DFT results

LaYRu4B4 in F222
functional: DFT-PBEsol
average linear CTE at 300 K from full quasi-harmonic PBEsol calculations: 5.1 ppm/°C
magnitude ratio of negative to positive mode contributions to the CTE at 300 K (PBEsol): 2 %

LaNiSb in P63/mmc
functional: DFT-PBEsol
average linear CTE at 300 K from full quasi-harmonic PBEsol calculations: 10.8 ppm/°C
magnitude ratio of negative to positive mode contributions to the CTE at 300 K (PBEsol): 1 %

YRh2Si2 in I4/mmm
functional: DFT-PBEsol
average linear CTE at 300 K from full quasi-harmonic PBEsol calculations: 8.2 ppm/°C
magnitude ratio of negative to positive mode contributions to the CTE at 300 K (PBEsol): 0.0 %

HfTi2O in Cmmm
functional: PBEsol, fully quasi-harmonic
average linear CTE at 300 K from full quasi-harmonic PBEsol calculations: 8.1 ppm/°C

Th2Mo2C3 in C2/m
functional: DFT-PBEsol
average linear CTE at 300 K from full quasi-harmonic PBEsol calculations: 4.7 ppm/°C
magnitude ratio of negative to positive mode contributions to the CTE at 300 K (PBEsol): 0.0 %
PBEsol magnitude of the thermal pressure coefficient αK_T at T = 300 K: 2.34 MPa/K

Zr3AlC2 MAX phase in P63/mmc
functional: DFT-PBEsol
average linear CTE at 300 K from full quasi-harmonic PBEsol calculations: 6.9 ppm/°C
magnitude ratio of negative to positive mode contributions to the CTE at 300 K (PBEsol): 0.0 %
experiment: linear thermal expansion coefficient = 7.6 10⁻⁶/K (polycrystal, in the basal plane, 298 to 673 K, variable-temperature XRD)

D024 TiPd3 in P63/mmc
functional: DFT-PBEsol
average linear CTE at 300 K from full quasi-harmonic PBEsol calculations: 11.0 ppm/°C
magnitude ratio of negative to positive mode contributions to the CTE at 300 K (PBEsol): 0.0 %
PBEsol-calculated average linear TEC mismatch with a 8 × 10⁻⁶ K⁻¹ target in the range 300–1000 K: 2.7 ppm/°C

TiRh9 in P4/m
functional: DFT-PBEsol
average linear CTE at 300 K from full quasi-harmonic PBEsol calculations: 8.7 ppm/°C
magnitude ratio of negative to positive mode contributions to the CTE at 300 K (PBEsol): 0.0 %
PBEsol-calculated average linear TEC mismatch with a 8 × 10⁻⁶ K⁻¹ target in the range 300–1000 K: 0.9 ppm/°C

SrSiF6 in R-3m
functional: PBEsol, fully quasi-harmonic
average linear CTE at 300 K from full quasi-harmonic PBEsol calculations: 37.0 ppm/°C

B2 YZn
functional: DFT-PBEsol
average linear CTE at 300 K from full quasi-harmonic PBEsol calculations: 12.3 ppm/°C
magnitude ratio of negative to positive mode contributions to the CTE at 300 K (PBEsol): 2 %
PBEsol magnitude of the thermal pressure coefficient αK_T at T = 300 K: 2.31 MPa/K

Mg2Rh in I4/mmm
functional: DFT-PBEsol
average linear CTE at 300 K from full quasi-harmonic PBEsol calculations: 12.7 ppm/°C
magnitude ratio of negative to positive mode contributions to the CTE at 300 K (PBEsol): 8 %

MgTi3N4 in R-3m
functional: PBEsol, fully quasi-harmonic
average linear CTE at 300 K from full quasi-harmonic PBEsol calculations: 9.0 ppm/°C

La7Ge2As5 in Cmmm
functional: DFT-PBEsol
average linear CTE at 300 K from full quasi-harmonic PBEsol calculations: 10.3 ppm/°C
magnitude ratio of negative to positive mode contributions to the CTE at 300 K (PBEsol): 0.0 %
PBEsol-calculated average linear TEC mismatch with a 8 × 10⁻⁶ K⁻¹ target in the range 300–1000 K: 2.1 ppm/°C

LiPdH in P4/mmm
functional: DFT-PBEsol
average linear CTE at 300 K from full quasi-harmonic PBEsol calculations: 23.9 ppm/°C
magnitude ratio of negative to positive mode contributions to the CTE at 300 K (PBEsol): 0.0 %

Yb2InPb2 in Cmmm
functional: DFT-PBEsol
average linear CTE at 300 K from full quasi-harmonic PBEsol calculations: 25.1 ppm/°C
magnitude ratio of negative to positive mode contributions to the CTE at 300 K (PBEsol): 0.0 %
bulk modulus at 0 K times the square of the mean linear thermal expansion coefficient at 300 K (PBEsol): 21.5 J/(m³ K²)

LaB6 in Pm-3m
functional: PBEsol, fully quasi-harmonic
average linear CTE at 300 K from full quasi-harmonic PBEsol calculations: 5.5 ppm/°C
experiment: linear thermal expansion coefficient = 6.4 10⁻⁶/K (cubic, ceramic)